Within EAM (force field), Al6 Co1 Cu2 Ni1 (space group #156) is found to have a volume of 15.8 Å³ per atom.
Cu1 Fe3 (space group #221) was studied in EAM (force field), where its volume equals 12.0 Å³ per atom.
Experimentally, In2O3 (Ia-3) has an ionisation energy of 8.15 eV. Within r²SCAN, the (0001) corundum-type diindium trioxide surface (space group #167) (thickness t = 7.3 Å) is found to have an ionization potential of 6.73 eV.
Within LDA, a freestanding sheet of Hf1 S2 Se2 Sn1 (space group #6) (1 layer thick) (remark: doubtful: it includes the strain energy of another functional's geometry) is found to have a formation energy of -0.86 eV per atom.
Measurements on Ca2 N2 Zn1 (I4/mmm) find an optical gap of 1.6 eV (roughly, an indirect gap, at 300 K, by diffuse reflectance, on a polycrystal). A neutral Zn-on-Ca antisite in Ca2 N2 Zn1 (space group #139) (25-site supercell) was studied in HSE06@PBE, where its calculated widest gap near the Fermi level equals 1.625 eV and its calculated gap between filled and empty levels equals 1.625 eV.
As measured, Bi2 Ge1 Te4 (R-3m) has a volume of 29.61 Å³/atom (diffraction). Within rev-vdW-DF2, Bi2 Ge1 Te4 (space group #166) is found to have a volume of 32.5 Å³ per atom.
Within GGA-PBE, the (010) Al2 Ba3 Si2 surface (space group #71) (thickness t = 7.7 Å) is found to have a mean distance to the nearest neighbour of 2.924 Å, a distance between the film's outermost nuclei of 5.473 Å and a shortest distance between two atoms of 2.512 Å.
Neutral interstitial F in ordered Al₀.₅Ga₀.₅F₃ (space group #148) (32-site supercell) was studied in GGA-PBE (remark: doubtful), where its net spin moment of the cell equals 1 μB.
When Au (Fm-3m) is measured, the mean surface energy is 1.39 J/m² (at the melting point). Within EAM (force field), the (111) face of gold (Au) (space group #225) (thickness t = 11.8 Å) is found to have a surface energy of 0.53 J/m².
A neutral I-on-Bi antisite (3-fold site) in β-BiI (space group C2/m) (24-atom cell, Bi-rich) was studied in r²SCAN+rVV10 (remark: doubtful: it includes the strain energy of another functional's geometry), where its formation energy equals 1.71 eV.
Within r²SCAN, a freestanding sheet of Bi1 S3 Sb3 Te3 (space group #8) (1 layer thick) is found to have a calculated smallest direct gap of 1.109 eV.
Within GGA-PBEsol, the (110) surface of ScGa (space group Pm-3m) (9.5 Å film) is found to have a density of states within about 0.2 eV of the Fermi level of 0.802 states/eV per atom.